When HgBrI (space group P-4m2, #115) is calculated with MACE-MPA-0+D3(BJ) (machine-learned potential), the shear modulus (Hill average) is 4.77 GPa, the Young's modulus (Hill average) is 12.66 GPa, the elastic constant C11 is 23.63 GPa, the elastic constant C12 is 5.01 GPa, the elastic constant C13 is 9.52 GPa and the elastic constant C33 is 14.67 GPa.
When HfTi3O8 (space group Immm) is calculated with DFT-PBEsol, the highest zone-centre vibration of the computed cell is 801.3 cm⁻¹.
We ran DFT-r2SCAN on the (11-20) face of ZrWN2 (space group P-6m2, #187) (slab thickness = 3.7 Å) (remark: doubtful: it includes the strain energy of another functional's geometry) and found that its surface energy is 1.40 J/m².
When monoclinic GeP (space group C2/m, #12) is calculated with r2SCAN+D3(BJ), the mean spacing of the layers is 6.500 Å.
We ran DFT-PBE on the (010) surface of Ba3Al2Si2 (space group Immm) (7.5 Å film) and found that its density of states within about 0.2 eV of the Fermi level is 0.626 states/eV per atom.
When the (100) face of matlockite-type SrFBr (space group P4/nmm, #129) (slab thickness = 8.3 Å) is calculated with DFT-r2SCAN, the electron affinity is 1.20 eV.
When the point defect Pb_Ga in GaAl3O6 (space group R-3, #148) (1-in-4 replacement) is calculated with DFT-r2SCAN (remark: doubtful: it includes the strain energy of another functional's geometry), the substitution energy is 5.62 eV.
We ran DFT-PBE on the (11-20) face of TaWMo (space group P3m1, #156) (slab thickness = 4.5 Å) and found that its surface energy is 2.85 J/m².
When Li3AgBe4P4 (space group I4mm, #107) is calculated with DFT-PBE (remark: doubtful), the hole mass (harmonic mean over directions) is 0.325 m_e.
We ran DFT-PBEsol on the (101) surface of Zr2Fe (space group I4/mcm) (8.3 Å film) and found that its surface energy is 2.02 J/m².
When an ultrathin sheet of Sn3S3Te2Se is calculated with DFT-PBE (remark: doubtful), the electron affinity is 5.68 eV.
We ran DFT-r2SCAN on the point defect Va_F^× in Sc3C2F (space group P-3m1, #164) (24 atoms per supercell) and found that its largest spin moment on one atom is 0.043 μB.
We ran DFT-PBE on WSiC2 (space group P63mc) (remark: without LO-TO splitting) and found that its highest zone-center phonon is 760 cm⁻¹.
We ran PBE0@PBE on the (010) face of Ta2O5 (space group Cmmm, #65) (slab thickness = 13.1 Å) and found that its calculated smallest direct gap is 4.434 eV. In the lab, bulk Ta2O5 (Amm2) shows a band gap of 4.0 eV (powder, diffuse reflectance).
We ran rev-vdW-DF2 on the point defect N_O in NbOCl3 (space group P-421m, #113) (25% N doping) and found that its net spin moment of the cell is 0.999 μB and its largest spin moment on one atom is 0.568 μB.
When the point defect Va_Sn^× (site 3 of 3) in SiSn (space group Imm2, #44) (30-atom host supercell, Si-rich regime) is calculated with DFT-r2SCAN, the formation energy is 2.23 eV.
We ran DFT-PBE on Cu2ZnZrS4 (space group I-42m, #121) (remark: doubtful) and found that its electron effective mass is 0.73 electron masses.
When the point defect Va_Ti^× in TiNbCN (space group P-1, #2) (32-atom supercell, elemental reference states) is calculated with PET-MAD-S 1.6 (machine-learned potential), the formation energy is 4.52 eV.
When the (101) face of Ta2Si (space group I4/mcm, #140) (slab thickness = 3.9 Å) is calculated with DFT (LDA), the mean distance to the nearest neighbour is 2.556 Å, the distance between the film's outermost nuclei is 2.359 Å and the shortest distance between two atoms is 2.484 Å.
We ran vdW-DF2 on In3AlSe4 (space group P3m1, #156) and found that its electron effective mass is 0.10 electron masses.
We ran DFT-PBEsol on ZrTiO4 (space group Pmn21, #31) and found that its lattice constant a is 3.892 Å, its lattice constant b is 6.233 Å, its lattice constant c is 9.265 Å, its density is 3.001 g/cm³, its mean distance to the nearest neighbour is 1.885 Å and its shortest distance between two atoms is 1.796 Å. When ZrTiO4 (orthorhombic, Pbcn) is measured, the density is 5.15 g/cm³ (theoretical density from unit cell).
When the (001) face of NaCl-type SnAs (slab thickness = 14.3 Å) is calculated with RPBE+D3 (remark: doubtful), the density of states within about 0.2 eV of the Fermi level is 0.413 states/eV per atom.
We ran DFT-PBE on Ba2OI2 (space group Ibam, #72) and found that its formation energy is -2.32 eV per atom.
When LiLa5Si4 (space group Amm2, #38) is calculated with DFT-PBE (remark: doubtful: the cell and its end members may not have kept one structure), the energy of mixing from La3Si2 and Li3Si2 in the P4/mbm structure is 31.67 meV/atom.